First-principles data

compound & symmetry & case & functional & remark & result & experimental value \\
\hline
TaWCN & Pmm2 & +2% biaxial strain in the (001) plane & optB88-vdW & - & calculated bandgap 0.00 eV & - \\
FeZr$_6$Te$_2$ & P$\bar{6}$2m & - & GGA-PBEsol & - & N(E) within ~0.2 eV of E$_F$ 0.834 states/eV per atom & - \\
ordered W$_{0.5}$Mo$_{0.5}$Te$_2$ & P$\bar{6}$m2 & at 4.5 GPa & rev-vdW-DF2 & - & lattice parameter along the a axis 3.467 Å; c 13.45 Å; density ρ 9.367 g cm⁻³; mean nearest-neighbor separation 2.712 Å; shortest center-to-vertex distance in the W coordination polyhedron 2.716 Å; maximum first-shell bond length around tungsten 2.716 Å & - \\
ordered Ge$_{0.25}$Si$_{0.75}$ & P3m1 & - & GGA-PBEsol & without LO-TO splitting & ω$_{max}$(Γ) 490 1/cm & Ge0.25Si0.75 (diamond-type random alloy, Fd-3m): highest zone-centre phonon = 502 cm⁻¹ (film, 300 K, Raman scattering) \\
NiO & R$\bar{3}$m & -1.5% biaxial strain in the (0001) plane & rigid-ion Morse (force field) & - & volume per atom 9.0 Å³/atom & unstrained NiO (Fm-3m): volume = 9.08 Å³/atom (diffraction) \\
Al$_2$InSc$_3$N$_6$ & C2 & -3% uniaxial strain along [001] & GGA-PBEsol & - & direction-averaged hole mass m$_h$ (harmonic mean) 0.512 mₑ; energy relative to the unstrained structure 12.03 meV/atom; stress along the uniaxial loading direction (positive for tension) -12.22 GPa & - \\
RbHgSe & Cmcm & - & MACE-MPA-0 (machine-learned potential) & without LO-TO splitting & ω$_{max}$(Γ) 121 1/cm & - \\
spinel Ni$_3$O$_4$ & - & at 8 GPa & rev-vdW-DF2 & - & N(E) within ~0.4 eV of E$_F$ 0.504 states/eV per atom; maximum site-projected spin moment 0.899 μB & - \\